{"formula": "GaTe", "case": "sheet, on the lattice of GaSe", "xc": "PBE", "electron affinity [eV]": 3.69}
{"formula": "zinc-blende ZnS", "sg": "#216", "case": "ε_biax = -1.5% in the (001) plane", "xc": "PBE", "E(ε) − E(0) [meV/atom]": 2.300, "mean in-plane normal stress in the tension-positive convention [GPa]": -1.376}
{"formula": "nickel tungstate (NiWO4)", "sg": "#13", "case": "uniaxial strain ε = -1.2% along [100]", "measured": "NiWO4 (monoclinic wolframite, P2/c): a = 4.599, c = 4.907 Å (diffraction, on the paper's own axes)", "xc": "PBE", "a [Å]": 4.559, "length of lattice vector b [Å]": 5.739, "lattice constant c [Å]": 4.977, "mass density [g cm⁻³]": 7.818, "average distance from each atom to its closest neighbor [Å]": 1.896, "shortest Ni–X distance (X in the first shell) [Å]": 2.039}
{"formula": "monoclinic HfO2", "sg": "P21/c", "xc": "SevenNet-0+D3(BJ) (machine-learned potential)", "total energy relative to the CaF₂-type structure [meV/atom]": -70.40}
{"formula": "CuPt-ordered In2PAs", "case": "uniaxial strain ε = +0.5% along [0001]", "xc": "PBEsol", "V/N [Å³/atom]": 26.9}
{"formula": "In4AlP5", "sg": "R3m", "case": "-1.2% biaxial strain in the (10-10) plane", "xc": "PBE", "effective mass of electrons [m0]": 0.08}
{"formula": "CsRbZrF6", "sg": "P-3m1", "case": "-1.5% uniaxial strain along [1-100]", "xc": "PBEsol", "E(ε) − E(0) [meV/atom]": 0.552, "uniaxial stress (+ tensile, − compressive) [GPa]": -0.463}
{"formula": "AgSrAs", "sg": "#194", "case": "uniaxial [1-100] strain of +2.4%, laterally clamped", "xc": "LDA", "theoretical VBM–CBM gap [eV]": 0.00}
{"formula": "Ga2In4P3As3", "sg": "#8", "case": "uniaxial [001] strain of +2%, laterally clamped", "xc": "PBEsol", "E(ε) − E(0) [meV/atom]": 2.840, "uniaxial stress (+ tensile, − compressive) [GPa]": 1.883}
{"formula": "wurtzite-derived magnesium germanium nitride", "case": "uniaxial strain ε = +0.75% along [001]", "xc": "PBEsol", "E(ε) − E(0) [meV/atom]": 0.448, "uniaxial stress (+ tensile, − compressive) [GPa]": 1.757}
{"formula": "Y2CN", "sg": "#166", "xc": "PET-OMat-S (machine-learned potential)", "E_f [eV atom⁻¹]": -0.88}
{"formula": "Cd3B2Ge3C2", "sg": "#187", "xc": "PET-OMat-S (machine-learned potential)", "lowest zone-centre optic mode frequency (negative when imaginary) [1/cm]": -227.1}
{"formula": "In3GaP3As", "sg": "Pmm2", "xc": "HSE06@PBE", "theoretical VBM–CBM gap [eV]": 1.16}
{"formula": "SmLa", "sg": "R-3m", "case": "+1.5% uniaxial strain along [1-100]", "xc": "PBE", "a [Å]": 3.770, "lattice constant c [Å]": 18.42, "mass density [g cm⁻³]": 6.417, "average distance from each atom to its closest neighbor [Å]": 3.715, "shortest Sm–X distance (X in the first shell) [Å]": 3.715, "longest center-to-vertex distance in the Sm coordination polyhedron [Å]": 3.770}
{"formula": "GaAlP2", "sg": "Ima2", "xc": "GFN1-xTB (tight binding)", "V/N [Å³/atom]": 21.9}
{"formula": "Ni3MoLi2O8", "sg": "#186", "xc": "PBE+U", "a [Å]": 5.868, "lattice constant c [Å]": 9.562}
{"formula": "Ta2NbCo2", "sg": "P4/mbm", "xc": "PBE", "V/N [Å³/atom]": 15.2}
{"formula": "Hg6Si2O7", "sg": "#12", "xc": "PBE+D3(BJ)", "effective mass of electrons [m0]": 0.66}
{"formula": "SnAuLu", "sg": "#216", "xc": "PBE", "E_f [eV atom⁻¹]": -0.79}
{"formula": "ReMoS2Se2", "sg": "#156", "case": "at 3 GPa", "xc": "PBE", "theoretical VBM–CBM gap [eV]": 0.00}
{"formula": "gallium niobate (GaNbO4)", "sg": "#26", "case": "+1.5% shear, axes [100] and [010]", "xc": "PBEsol", "hole effective mass (harmonic mean over directions) [m0]": 3.734, "E(ε) − E(0) [meV/atom]": 0.360, "τ_shear [GPa]": 0.522}
{"formula": "Ga6As", "sg": "#166", "xc": "PBE", "compression modulus [GPa]": 43}
{"formula": "LuNi6Zn6", "sg": "P6/mmm", "xc": "PBE", "magnetic moment per atom [μB/atom]": 0.00}
{"formula": "Al2GaIn2P5", "sg": "#8", "case": "-3% (010) biaxial strain, out-of-plane dimension fixed", "xc": "GFN1-xTB (tight binding)", "E(ε) − E(0) [meV/atom]": 23.36, "mean in-plane normal stress in the tension-positive convention [GPa]": -5.705}
{"formula": "HfNb2TiC4", "sg": "C2/m", "xc": "LDA", "density of states N(E) averaged over approximately EF ± 0.2 eV [states/eV per atom]": 0.312}
{"formula": "FeRu", "sg": "#166", "xc": "PET-OMat-S (machine-learned potential)", "remark": "not the ground state", "GH [GPa]": 97.16, "Hill-averaged Young's modulus [GPa]": 232.7, "relative energy vs. the Cmmm polymorph [meV/atom]": -96.40, "VRH Poisson's ratio": 0.197, "longitudinal wave velocity of the polycrystalline aggregate [km s⁻¹]": 5.048, "polycrystalline shear wave velocity [km s⁻¹]": 3.100}
{"formula": "SiGe", "sg": "#12", "case": "ε_biax = +0.75% in the (100) plane", "xc": "PET-OMat-S (machine-learned potential)", "V/N [Å³/atom]": 22.2}
{"formula": "B13C2", "sg": "R-3m", "case": "+1.5% biaxial strain in the (10-10) plane", "xc": "r2SCAN+rVV10", "density of states N(E) averaged over approximately EF ± 0.4 eV [states/eV per atom]": 0.205}
{"formula": "Ga2SeS", "sg": "#186", "case": "uniaxial [1-100] strain of +2%, laterally clamped", "measured": "unstrained GaSe0.5S0.5 (alloy, layered hexagonal, P63/mmc): highest zone-centre phonon = 340 cm⁻¹ (Raman spectroscopy)", "xc": "PBE+D3(BJ)", "remark": "without LO-TO splitting", "maximum zone-center phonon frequency (no LO-TO splitting) [1/cm]": 328}
{"formula": "Hf3Ge2", "sg": "P4/mbm", "xc": "r²SCAN", "E_f [eV atom⁻¹]": -0.76}
{"formula": "KGe3P3", "sg": "#26", "case": "ε_biax = +2.4% in the (001) plane", "xc": "HSE03", "theoretical VBM–CBM gap [eV]": 1.39}
{"formula": "Al6NAs5", "sg": "#156", "xc": "LDA", "mass density [g cm⁻³]": 3.751, "average distance from each atom to its closest neighbor [Å]": 2.299, "a [Å]": 3.854, "lattice constant c [Å]": 18.94, "average distance from the N site to its 4 nearest neighbors [Å]": 2.170}